Calculated properties

Crystal & Space group & Functional & Result & experiment \\
\hline
La2NiSb4 & P-4m2 & DFT-r2SCAN & ρ$_a$(300 K) 27 μΩ-cm; resistivity ρ$_c$ at T = 300 K 400 μΩ-cm & - \\
tetragonal SrMg$_{12}$ & No. 139 & DFT-r2SCAN & ρ$_a$(300 K) 16 μΩ-cm; resistivity ρ$_c$ at T = 300 K 9.4 μΩ-cm & - \\
tetragonal Ta$_5$As$_4$ & No. 87 & PBEsol + SOC & ρ$_a$(300 K) 72 μΩ-cm; resistivity ρ$_c$ at T = 300 K 36 μΩ-cm & - \\
D022 HfAl$_3$ & - & PBEsol + SOC & ρ$_a$(300 K) 9.8 μΩ-cm; resistivity ρ$_c$ at T = 300 K 11 μΩ-cm & - \\
hexagonal ThAu$_2$ & No. 191 & DFT-r2SCAN & ρ$_a$(300 K) 23 μΩ-cm; resistivity ρ$_c$ at T = 300 K 20 μΩ-cm & - \\
LaZn2 & Imma & DFT-r2SCAN & ρ$_a$(300 K) 80 μΩ-cm; resistivity ρ$_b$ at T = 300 K 85 μΩ-cm; resistivity ρ$_c$ at T = 300 K 83 μΩ-cm & - \\
orthorhombic FePd$_5$ & No. 65 & DFT-PBEsol & ρ$_a$(300 K) 4.5 μΩ-cm; resistivity ρ$_b$ at T = 300 K 5.7 μΩ-cm; resistivity ρ$_c$ at T = 300 K 5.5 μΩ-cm & - \\
SmRhSn & P-62m & DFT-r2SCAN & ρ$_a$(300 K) 100 μΩ-cm; resistivity ρ$_c$ at T = 300 K 48 μΩ-cm & - \\
AlB2-type HfB$_2$ & - & PBEsol + SOC & ρ$_a$(300 K) 5.0 μΩ-cm; resistivity ρ$_c$ at T = 300 K 6.1 μΩ-cm & resistivity 9.09 μΩ cm, resistivity 10 μΩ cm \\
hexagonal ScFe$_6$Sn$_6$ & No. 191 & DFT-PBEsol & ρ$_a$(300 K) 150 μΩ-cm; resistivity ρ$_c$ at T = 300 K 140 μΩ-cm & - \\
BaIn & Cmcm & DFT-r2SCAN & ρ$_a$(300 K) 80 μΩ-cm; resistivity ρ$_b$ at T = 300 K 69 μΩ-cm; resistivity ρ$_c$ at T = 300 K 56 μΩ-cm & - \\
tetragonal Ir$_5$Sn$_7$ & No. 107 & DFT-r2SCAN & ρ$_a$(300 K) 55 μΩ-cm; resistivity ρ$_c$ at T = 300 K 95 μΩ-cm & - \\
rhombohedral Sc$_4$PdPt$_2$Zn & No. 166 & PBEsol + SOC & ρ$_a$(300 K) 39 μΩ-cm; resistivity ρ$_c$ at T = 300 K 47 μΩ-cm & - \\
tetragonal CaCu$_4$Al$_8$ & No. 139 & DFT-r2SCAN & ρ$_a$(300 K) 10 μΩ-cm; resistivity ρ$_c$ at T = 300 K 9.8 μΩ-cm & - \\
MoSi2-type Ti$_2$Zn & No. 139 & DFT-r2SCAN & ρ$_a$(300 K) 41 μΩ-cm; resistivity ρ$_c$ at T = 300 K 57 μΩ-cm & - \\
tetragonal HfVSi & No. 129 & DFT-r2SCAN & ρ$_a$(300 K) 12 μΩ-cm; resistivity ρ$_c$ at T = 300 K 28 μΩ-cm & - \\
orthorhombic Sr$_3$In$_{11}$ & No. 71 & DFT-r2SCAN & ρ$_a$(300 K) 34 μΩ-cm; resistivity ρ$_b$ at T = 300 K 44 μΩ-cm; resistivity ρ$_c$ at T = 300 K 35 μΩ-cm & - \\
C40 HfSn$_2$ & - & PBEsol + SOC & ρ$_a$(300 K) 19 μΩ-cm; resistivity ρ$_c$ at T = 300 K 22 μΩ-cm & - \\
Zr3InN & Cmcm & DFT-r2SCAN & ρ$_a$(300 K) 17 μΩ-cm; resistivity ρ$_b$ at T = 300 K 92 μΩ-cm; resistivity ρ$_c$ at T = 300 K 49 μΩ-cm & - \\
hexagonal CaZn$_2$ & No. 194 & DFT-r2SCAN & ρ$_a$(300 K) 24 μΩ-cm; resistivity ρ$_c$ at T = 300 K 22 μΩ-cm & - \\
rhombohedral Sc$_2$VCo$_3$ & No. 166 & DFT-r2SCAN & ρ$_a$(300 K) 20 μΩ-cm; resistivity ρ$_c$ at T = 300 K 14 μΩ-cm & - \\
hexagonal MgRh$_6$P$_4$ & No. 187 & DFT-r2SCAN & ρ$_a$(300 K) 100 μΩ-cm; resistivity ρ$_c$ at T = 300 K 100 μΩ-cm & - \\
orthorhombic RhGe & - & DFT-r2SCAN & ρ$_a$(300 K) 110 μΩ-cm; resistivity ρ$_b$ at T = 300 K 21 μΩ-cm; resistivity ρ$_c$ at T = 300 K 62 μΩ-cm & RhGe (P213): resistivity 150 μΩ cm (300 K) \\
orthorhombic PrPtSn & No. 62 & DFT-r2SCAN & ρ$_a$(300 K) 80 μΩ-cm; resistivity ρ$_b$ at T = 300 K 35 μΩ-cm; resistivity ρ$_c$ at T = 300 K 70 μΩ-cm & - \\
Mn3Co3Si2 & R3m & DFT-PBEsol & ρ$_a$(300 K) 140 μΩ-cm; resistivity ρ$_c$ at T = 300 K 200 μΩ-cm & - \\
Hf2GaC & P63/mmc & DFT-r2SCAN & ρ$_a$(300 K) 14 μΩ-cm; resistivity ρ$_c$ at T = 300 K 74 μΩ-cm & - \\
hexagonal WRu$_3$ & No. 187 & PBEsol + SOC & ρ$_a$(300 K) 16 μΩ-cm; resistivity ρ$_c$ at T = 300 K 21 μΩ-cm & - \\
NiAs-type TiS & - & DFT-r2SCAN & ρ$_a$(300 K) 54 μΩ-cm; resistivity ρ$_c$ at T = 300 K 46 μΩ-cm & - \\
Ba2PtCu & R3m & DFT-r2SCAN & ρ$_a$(300 K) 33 μΩ-cm; resistivity ρ$_c$ at T = 300 K 39 μΩ-cm & - \\
hexagonal YMgAl & No. 189 & DFT-r2SCAN & ρ$_a$(300 K) 55 μΩ-cm; resistivity ρ$_c$ at T = 300 K 21 μΩ-cm & - \\
Hf2PdSb3 & P-4m2 & PBEsol + SOC & ρ$_a$(300 K) 31 μΩ-cm; resistivity ρ$_c$ at T = 300 K 190 μΩ-cm & - \\
orthorhombic LaRhIr & No. 74 & DFT-r2SCAN & ρ$_a$(300 K) 36 μΩ-cm; resistivity ρ$_b$ at T = 300 K 38 μΩ-cm; resistivity ρ$_c$ at T = 300 K 40 μΩ-cm & - \\